When MgSiN2 (Pna21) is measured, the smallest direct gap is 6.35 eV (film, optical transmittance). According to HSE06, magnesium silicon nitride (#156) (biaxially strained by +0.5% in the (0001) plane) has a calculated direct band gap of 2.676 eV.

As measured, GaN (2H, P63mc) has a band gap of 3.4 eV. At the PBE0@PBE level, gallium nitride (#194) shows a calculated direct band gap of 3.559 eV.

According to HSE06, ordered Hg0.5Zn0.5S (#156) has a calculated direct band gap of 1.368 eV.

According to HSE06, a two-dimensional (2D) nanosheet of tin monoselenide (under an in-plane biaxial strain of +3%) (remark: doubtful: the k-points may have missed a band edge, or a crossing of bands) has a calculated direct band gap of 1.439 eV.

Measurements on Mg0.25Zn0.75O (alloy, wurtzite, P63mc) find a band gap of 3.8 eV (film, 300 K, optical absorption). According to r2SCAN, ordered Mg0.25Zn0.75O (#156) (biaxially strained by +2% in the (0001) plane) has a calculated direct band gap of 1.669 eV.

According to GLLB-SC, a sheet of GeSb2SeTe3 (+1% uniaxial strain along a shortest lattice vector) has a calculated direct band gap of 0.685 eV.

According to PBE, Ba2SeI2 (Ibam) has a calculated direct band gap of 2.646 eV.

According to LDA, HFeO2 (#2) has a calculated direct band gap of 0.586 eV.

At the HSE06 level, ZnAl2SnO6 (#164) shows a calculated direct band gap of 0.254 eV.

According to PBE0@PBE, a two-dimensional (2D) nanosheet of tungsten diselenide has a calculated direct band gap of 2.853 eV.

At the HSE06 level, Zn2Hg2Se3Te (#6) (at 8 gigapascals) shows a calculated direct band gap of 1.166 eV.

Experimentally, unstrained GaSb (zincblende, F-43m) has a band gap of 0.81 eV (4 K). According to LDA, zinc-blende GaSb (F-43m) (-2.4% uniaxial strain along [001]) (remark: doubtful: the gap is so narrow that the bands may be crossed or inverted) has a calculated direct band gap of 0.037 eV.